Simulation summary

## C$_2$N$_4$O$_4$S$_3$ in C2/c, at 3 GPa
SCAN+rVV10 results
hole effective mass (harmonic mean over directions): 2.105 mₑ

## NbMnAl in P6$_3$/mmc, no spin
HISS results
average volume per atom: 15 A^3/atom

## Mg$_4$Pt$_2$PdAg in R$\bar{3}$m
SOGGA11 results
DOS within ~0.2 eV of E$_F$: 0.337 states/eV per atom

## Pt$_5$S$_2$Se$_4$Te$_4$ in P3m1
rev-vdW-DF2 results
DOS within ~0.4 eV of E$_F$: 0.354 states/eV per atom

## Ge$_2$H$_{12}$Ga$_2$N$_2$ in P2$_1$/c
rVV10 results
softest optical mode frequency at q = 0 (negative if unstable): 24.01 cm⁻¹

## MnTiF$_6$ in P$\bar{1}$
MACE-MPA-0 (machine-learned potential) results
compression modulus: 31 GPa

## Al$_4$CN$_2$O in I$\bar{4}$2m
SevenNet-l3i5 (machine-learned potential) results
Hill-averaged shear modulus G$_H$: 87.12 GPa
Young's modulus (Voigt–Reuss–Hill average): 223.5 GPa
elastic tensor component C$_{11}$: 233.2 GPa
elastic tensor component C$_{12}$: 145.8 GPa
elastic tensor component C$_{13}$: 133.1 GPa
elastic tensor component C$_{33}$: 251.7 GPa

## Pt$_6$Al$_8$Si in R$\bar{3}$
PBEsol results
DOS within ~0.4 eV of E$_F$: 0.184 states/eV per atom

## Ti$_4$CoGa$_3$ in P4/mmm
r2SCAN results
compression modulus: 138 GPa

## Sc$_4$RuAu$_2$Ga in R$\bar{3}$m
PBEsol results
DOS within ~0.2 eV of E$_F$: 0.632 states/eV per atom
Hill-averaged shear modulus G$_H$: 39.74 GPa
Young's modulus (Voigt–Reuss–Hill average): 107.1 GPa
elastic tensor component C$_{11}$: 179.0 GPa
elastic tensor component C$_{12}$: 95.57 GPa
elastic tensor component C$_{13}$: 75.12 GPa

## Cu2MnHfS4 in I-42m, -1% biaxial strain in the (010) plane
PBEsol results
average volume per atom: 19 A^3/atom

## AlB2-type NbB2 in P6/mmm
PBEsol+DMFT results
maximum dynamically screened moment of a d shell in the paramagnetic state: 0.081 μB
largest instantaneous d-shell magnetic moment: 1.678 μB
quasiparticle mass enhancement: 1.062

## Hf$_4$O$_4$TeS$_3$ in I4mm, I4mm order with 43% unlike pairs
HSE06+D3 results
average volume per atom: 17 A^3/atom

## Sb2InSn in P4/mmm, -3% biaxial strain in the (001) plane
r2SCAN results
average of the two in-plane principal stresses (tension taken as positive): -5.564 GPa

## La$_2$SiBr$_2$ in R$\bar{3}$m
r²SCAN+rVV10 results
E$_{form}$: -1.8 eV atom⁻¹

## CdHg$_2$ZnTe$_4$ in I$\bar{4}$, -0.8% biaxial strain in the (001) plane
HSE06 results
(001) out-of-plane strain: 0.996 %

## In$_3$GaAs$_2$Sb$_2$ in Amm2, +2% biaxial strain in the (010) plane
PET-OMat-S (machine-learned potential) results
average volume per atom: 32 A^3/atom

## In2HfBr5I in I4mm
rev-vdW-DF2 results
E$_{form}$: -1.3 eV atom⁻¹

## Bi$_7$SbS$_{12}$ in Pm
PBEsol+D3 results
theoretical direct gap E$_g$,dir: 1.312 eV

## As$_2$O$_5$ in C2/c
PBEsol results
average volume per atom: 11 A^3/atom
experimental value: As2O5 (P212121): volume = 12.07 Å³/atom (diffraction)

## Fe2O3 in Ia-3
HSE06 results
maximum local spin moment: 4.221 μB
experimental value: ordered moment = 3.65 μB (for Fe, 10 K, neutron powder diffraction)

## OsHBr$_2$Cl$_4$ in C2/m, -3% biaxial strain in the (100) plane, other dimensions held
rev-vdW-DF2 results
maximum local spin moment: 1.819 μB
E(ε) − E(0): 6.375 meV per atom
average of the two in-plane principal stresses (tension taken as positive): -1.358 GPa

## SmNiRuGe$_2$ in I$\bar{4}$m2
HSE12 results
remark: doubtful: the run may have ended in a false, metastable or unconverged electronic or spin state
average volume per atom: 18 A^3/atom

## Sn$_2$TiS$_2$Se$_4$ in P3m1
PBEsol+DMFT results
maximum dynamically screened moment of a d shell in the paramagnetic state: 0.042 μB
largest instantaneous d-shell magnetic moment: 1.444 μB

## Ti$_2$Fe$_2$Ir$_2$SnAl in P$\bar{4}$m2
MACE-MPA-0 (machine-learned potential) results
average volume per atom: 14 A^3/atom

## Mg$_{12}$Zn$_2$In$_3$Ga in P$\bar{6}$
PBEsol results
average volume per atom: 21 A^3/atom

## SrAg$_3$ in P6$_3$/mmc
r²SCAN+SOC results
average volume per atom: 24 A^3/atom

## FeAs in I4$_1$md
HSE06 results
theoretical energy gap: 0.0 eV
experimental value: FeAs (Pnma): band gap = 0 eV (metallic, no gap)

## LaAuPb in P6$_3$mc
SevenNet-l3i5 (machine-learned potential) results
Hill-averaged shear modulus G$_H$: 17.29 GPa
Young's modulus (Voigt–Reuss–Hill average): 47.41 GPa
elastic tensor component C$_{11}$: 95.57 GPa
elastic tensor component C$_{12}$: 72.67 GPa
elastic tensor component C$_{13}$: 46.07 GPa
elastic tensor component C$_{33}$: 62.92 GPa

## UAgSn in P6$_3$/mmc
r2SCAN results
E$_{form}$: -0.1 eV atom⁻¹

## C$_2$H$_6$O$_6$ in P2$_1$/c, at 1.5 GPa
r²SCAN+D3(BJ) results
softest optical mode frequency at q = 0 (negative if unstable): 72.78 cm⁻¹

## Sb$_8$Se$_5$STe$_6$ in Cm, +3% uniaxial strain along [100], other dimensions held
r²SCAN+D3(BJ) results
hole effective mass (harmonic mean over directions): 0.480 mₑ
E(ε) − E(0): 2.252 meV per atom
uniaxial stress (+ tensile, − compressive): 0.802 GPa